SevenNet-l3i5 (machine-learned potential) gives NiVP2 (space group P63/mmc) a shear modulus (Hill average) of 63.04 GPa, a Young's modulus (Hill average) of 171.2 GPa, an elastic constant C11 of 237.0 GPa, an elastic constant C12 of 149.9 GPa, an elastic constant C13 of 188.2 GPa and an elastic constant C33 of 344.3 GPa.
revTPSS predicts that orthorhombic SnSi₂ (space group Imma) (1 GPa) has a density of states within about 0.2 eV of the Fermi level of 0.122 states/eV per atom.
r²SCAN+D3(BJ) gives tetragonal BaYSe₂F (space group P4/mmm) ((001) biaxial strain, ε = -3%) (remark: without LO-TO splitting) a highest zone-center phonon frequency of 426 cm⁻¹.
hybrid DFT (HSE06) predicts that BaHfAs2O8 (space group C2/m) has a formation energy of -2.3 eV per atom.
rev-vdW-DF2 gives orthorhombic Ti₄Pt₄Pb₃Si (space group Amm2) (remark: doubtful) a mean electron effective mass of 1.20 electron masses.
DFT (r2SCAN) gives rhombohedral CsSbSTe (space group R3m) a density of 5.012 g/cm³, a mean distance to the nearest neighbour of 3.055 Å, a lattice constant a of 4.314 Å, a lattice constant c of 25.55 Å and a mean distance from the Sb site to its 6 nearest neighbours of 2.960 Å.
HSE06+BSE predicts that rhombohedral SbAlO₃ (space group R3m) has a refractive index at 589 nm with excitons of 2.405.
PBEsol0 predicts that BaCdO2 (space group P3121) (on the lattice of BaZnO2) has a calculated band gap of 4.1 eV.
SevenNet-l3i5 (machine-learned potential) gives cubic AuGaSn (space group F4̄3m) a bulk modulus of 65 GPa.
DFT (r2SCAN) gives orthorhombic Sr₂SnO₄ (space group Cmce) a lattice constant a of 5.717 Å, a lattice constant b of 12.54 Å, a lattice constant c of 5.807 Å, a density of 5.713 g/cm³, a mean distance to the nearest neighbour of 2.155 Å and a mean distance from Sn to its 6 nearest neighbours of 2.052 Å.
BEEF-vdW predicts that tetragonal TaRhPtZn (space group I4̄m2) has a density of states within about 0.2 eV of the Fermi level of 0.396 states/eV per atom and a mean Fermi velocity of 2.858 10⁵ m/s.
hybrid DFT (HSE06) gives monoclinic InAlTe₂ (space group C2/m) a volume of 39 Å³ per atom.
DFT (PBEsol) predicts that trigonal InGaPSb (space group P3m1) (+6.75% shear, axes [0001] and [11̄00]) has an energy relative to the unstrained cell of 8.902 meV/atom and a shear stress of 1.559 GPa.
RPA@r²SCAN gives tetragonal HfCoCuSi₂ (space group I4̄m2) a formation energy of -0.4 eV per atom.
rev-vdW-DF2 gives Ba2N2F (space group C2/c) (+2% biaxial strain in the (001) plane, other dimensions held) a density of states within about 0.2 eV of the Fermi level of 0.401 states/eV per atom.
DFT (PBEsol) gives tetragonal Ta₃Mg (space group P4/mmm) a lowest optical phonon at the zone centre (negative if imaginary) of 103.0 cm⁻¹.
DFT (r2SCAN) predicts that In2GaN3 (space group P3m1) has a volume of 14 Å³ per atom.
DFT (PBEsol) predicts that tetragonal In₂Y₆Ga₃Si (space group I4mm) has a formation energy of -0.6 eV per atom.
HISS predicts that InAl3Sb2As2 (space group Amm2) has a volume of 27 Å³ per atom.
HISS gives InGaAsP (space group P-4m2) (-0.75% uniaxial strain along [001]) a calculated band gap of 1.7 eV.
DFT (PBEsol) gives tetragonal LiMgAgTe₂ (space group I4̄m2) a calculated smallest direct gap of 0.994 eV.
DFT (PBEsol) gives tetragonal Na₂HgO₂ (space group I4/mmm) (ε_[100] = -0.5%, uniaxial) a lattice constant c of 13.36 Å, a density of 6.017 g/cm³, a mean distance to the nearest neighbour of 2.128 Å, a shortest distance from Na to its first shell of neighbours of 2.336 Å, a longest distance from Na to its first shell of neighbours of 2.427 Å and a mean transverse strain of 0.081 %. Experiment gives unstrained Na2HgO2 (I4/mmm) a = 3.42, c = 13.32 Å (diffraction).
DFT (PBEsol) predicts that tetragonal RbBrF (space group I4/mmm) has a volume of 26 Å³ per atom.
HISS gives Ag3VTe4 (space group P-43m) a calculated band gap of 1.5 eV.
HSEsol+SOC gives IrSn2 (space group I4/mcm) a density of states within about 0.2 eV of the Fermi level of 0.230 states/eV per atom.
DFT (r2SCAN) predicts that orthorhombic Ba₂ScO₃ (space group Immm) has a volume of 18 Å³ per atom.
DFT (LDA) gives tetragonal RbLiWO₄ (space group I4̄) (ε_[001] = -3.6%, uniaxial) a volume of 17 Å³ per atom.
MS2 gives hexagonal close-packed Lu ((112̄0) biaxial strain, ε = +1%) a density of states within about 0.2 eV of the Fermi level of 1.703 states/eV per atom, a mean Fermi velocity of 2.915 10⁵ m/s, an energy relative to the unstrained cell of 1.439 meV/atom and a mean in-plane stress, positive in tension of 0.995 GPa.
TM gives Zr2CO (space group P4/mmm) (remark: doubtful: the cell and its end members may not have kept one structure) an energy of mixing from ZrC and ZrO in the Fm-3m structure of -136.9 meV/atom.
hybrid DFT (HSE06) gives CrB-type NbB ((001) biaxial strain, ε = -0.8%) a volume of 11 Å³ per atom. Experiment gives unstrained NbB (Cmcm) a volume of 11.39 Å³/atom (diffraction).
DFT (r2SCAN) predicts that rhombohedral La₃FeBi (space group R3m) (biaxially strained by +2% in the (0001) plane, cell otherwise fixed) has a mean distance to the nearest neighbour of 2.742 Å, a shortest distance from Bi to its first shell of neighbours of 3.748 Å and a longest distance from Bi to its first shell of neighbours of 3.793 Å.
BEEF-vdW predicts that tetragonal YPdAlSi₂ (space group I4̄m2) has a density of states within about 0.2 eV of the Fermi level of 0.353 states/eV per atom.